According to HSEsol, Al5AsP4 (Cmc21, #36) has an atomic volume of 20.7 Å³ per atom. At the r2SCAN level, Al3GeS2 (P3m1) shows an atomic volume of 22.5 Å³ per atom. At the r2SCAN level, Lu2W3O12 (Ia-3d, #230) shows an atomic volume of 18.4 Å³ per atom. According to HSE06, Be2B2O5 (P21, #4) has an atomic volume of 7.1 Å³ per atom. According to r2SCAN, LiPtRhO4 (P4122) has an atomic volume of 11.3 Å³ per atom. At the r2SCAN level, CaLaTa4N8 (Amm2) shows an atomic volume of 12.1 Å³ per atom. At the r2SCAN level, Ta2ReCoAl2 (C2/m) shows an atomic volume of 14.9 Å³ per atom. At the r2SCAN level, Ca2Th2C5 (Pbam, #55) shows an atomic volume of 17.4 Å³ per atom. According to r2SCAN, Ta2CuN (P63/mmc, #194) has an atomic volume of 13.4 Å³ per atom. According to r2SCAN+rVV10, KBaPdTaO6 (R3m, #160) has an atomic volume of 13.3 Å³ per atom. At the r2SCAN+rVV10 level, ScSiTeSe2 (P-1, #2) shows an atomic volume of 26.6 Å³ per atom. At the HSE06 level, MgSn2S3 (Pnma, #62) shows an atomic volume of 26.1 Å³ per atom. According to r2SCAN, MgMn3Au2Te12 (P21) has an atomic volume of 28.2 Å³ per atom. At the r2SCAN+rVV10 level, Pb3Zr2TiO12 (Pc) shows an atomic volume of 12.5 Å³ per atom. At the r2SCAN level, In2Sn4Te (P-3m1, #164) shows an atomic volume of 35.7 Å³ per atom. According to BEEF-vdW, Ca5LaCu16Al7 (I4mm, #107) has an atomic volume of 17.2 Å³ per atom. At the r2SCAN level, K2InIO6 (Fm-3m, #225) shows an atomic volume of 13.1 Å³ per atom. At the r2SCAN level, Ta5W17GeSb (P4mm) shows an atomic volume of 16.4 Å³ per atom. At the r2SCAN level, Na2Zn3O2Se2 (C2/c, #15) shows an atomic volume of 18.0 Å³ per atom. According to PBEsol, BaY3Pt4 (Pmmn, #59) has an atomic volume of 23.2 Å³ per atom. Measurements on Ca2SnO4 (Pbam) find a volume of 13.02 Å³/atom (diffraction). According to r2SCAN+rVV10, Ca2SnO4 (Pbam, #55) has an atomic volume of 12.9 Å³ per atom. At the r2SCAN level, Ta11Ru6Hg2 (Cmmm, #65) shows an atomic volume of 17.1 Å³ per atom. According to r2SCAN+rVV10, AgAlPo2 (I-42d, #122) has an atomic volume of 33.4 Å³ per atom. According to r2SCAN+U, Fe13O20 (P21/c, #14) has an atomic volume of 10.1 Å³ per atom. At the r2SCAN+D4 level, ZrGeSi2Te6 (R3, #146) shows an atomic volume of 31.3 Å³ per atom. According to r2SCAN+rVV10, TiNbSi4 (F222) has an atomic volume of 14.2 Å³ per atom. At the r2SCAN level, Zr9Al8C6 (P-3, #147) shows an atomic volume of 15.8 Å³ per atom. According to r2SCAN, LiMoO3 (R3c, #161) has an atomic volume of 10.2 Å³ per atom. At the r2SCAN level, HfTaCuGe3Se (P4/nmm, #129) shows an atomic volume of 16.7 Å³ per atom. According to r2SCAN, Cu5TeS3 (R3m) has an atomic volume of 17.7 Å³ per atom. According to r2SCAN, orthorhombic KGdF4 has an atomic volume of 14.4 Å³ per atom. At the r2SCANh level, SrIr2As2 (P3221, #154) shows an atomic volume of 20.5 Å³ per atom.